Computed values

Within HSE06, a (100)-oriented surface of copper oxide (CuO) [I4/m] (3.4 Å thick layer) is found to have a theoretical band gap of 0.00 eV.
Zr2N2O(100) [I4/mmm] (10.0 Å thick layer) was studied in HSE06, where its theoretical band gap equals 3.13 eV.
SmSF [P4/nmm] was studied in HISS (remark: doubtful), where its theoretical band gap equals 1.85 eV. Measurements on SmSF (P4/nmm) find a band gap of 2.53 eV (optical absorption edge).
Ti2Ni2CuAl5 intermetallic [P4/mbm] was studied in MVS, where its theoretical band gap equals 0.00 eV.
Within HSE06, magnesium niobium sulfide (MgNb2S4) [Pnnm] is found to have a theoretical band gap of 0.95 eV.
Pb4SnSe2Te3(010) [Cm] (6.7 Å thick layer) was studied in r2SCAN, where its theoretical band gap equals 0.66 eV.
CoAuIn [P3m1] was studied in v2-sregTM, where its theoretical band gap equals 0.00 eV.
A (110) surface slab of YAu2In intermetallic (~7 Å thick, outermost Au replaced by Ag) was studied in HISS, where its theoretical band gap equals 0.00 eV.
Within HISS, the (110) surface of Ti2NiAu [P4mm] (8.9 Å film) is found to have a theoretical band gap of 0.00 eV.
Within HSEsol, LaPo [Fm-3m] is found to have a theoretical band gap of 0.00 eV.
laurionite-type HPbOI(010) (8.3 Å thick layer) was studied in r2SCAN, where its theoretical band gap equals 3.32 eV.
Within HISS, Sc3HfC2S2 [P3m1] is found to have a theoretical band gap of 0.00 eV.
A (111)-oriented surface of palladium phosphide (Pd2P) [Fm-3m] (16.3 Å thick layer) was studied in BEEF-vdW, where its theoretical band gap equals 0.00 eV.
Within r2SCAN+D3(BJ), a (010)-oriented surface of barium zinc antimonide (BaZn2Sb2) [Pnma] (9.0 Å thick layer) is found to have a theoretical band gap of 0.96 eV.
Within HSE06, a (010)-oriented surface of calcium yttrium oxide (CaYO4) [Cm] (7.5 Å thick layer) is found to have a theoretical band gap of 0.35 eV.
Within HISS, a (010)-oriented surface of strontium tungsten oxide (SrWO4) [P2/c] (17.3 Å thick layer) is found to have a theoretical band gap of 5.75 eV.